Simulation summary

Compound & Symmetry & System & Functional & Result & observed \\
\hline
iron disilicide & #225 & biaxially strained by +1% in the (111) plane & MS-B86bl & calculated bandgap energy 0.00 eV & unstrained FeSi2 (beta (orthorhombic), Cmce): band gap 0.81 eV (single crystal, 70 K, optical transmission) \\
SnHg3S4 & #215 & biaxially strained by +2% in the (001) plane & r2SCAN & CBM effective mass 0.30 mₑ & - \\
Ag2Sb2MnSe6 & #5 & C2 ordered phase, 44% dissimilar pairs & EV93 & total magnetic moment per atom 0.34 μB/atom & - \\
Nb3Co8Pt & #156 & at 12 GPa & PET-OMat-S (machine-learned potential) & volume 11.9 Å³/atom & - \\
dicobalt boride & #140 & - & r2SCAN & c13 195.2 GPa; c33 392.3 GPa; c44 122.4 GPa; highest spin moment of any atom 1.452 μ_B; Poisson's ratio (Voigt–Reuss–Hill average) 0.293; polycrystalline longitudinal sound velocity 7.430 km/s & ordered moment 0.764 μB (for Co, saturation magnetization) \\
Sr2CdSb2 & Cmc21 & - & HSE12s & calculated smallest valence-to-conduction band gap at the same k-point 1.245 eV & - \\
C2H7N3O2 & P-1 & -1.2% biaxial strain in the (010) plane & rVV10 & CBM effective mass 3.34 mₑ & - \\
Cd2La3YO8 & Amm2 & - & r2SCAN & threshold energy for strong absorption (10 per micrometer) 4.359 eV; reflectivity at 589 nm 14.19 %; index of refraction at 589 nm 2.209; optical extinction coefficient at a wavelength of 589 nm 0.000; index of refraction at 193 nm 2.316; optical extinction coefficient at a wavelength of 193 nm 1.265 & - \\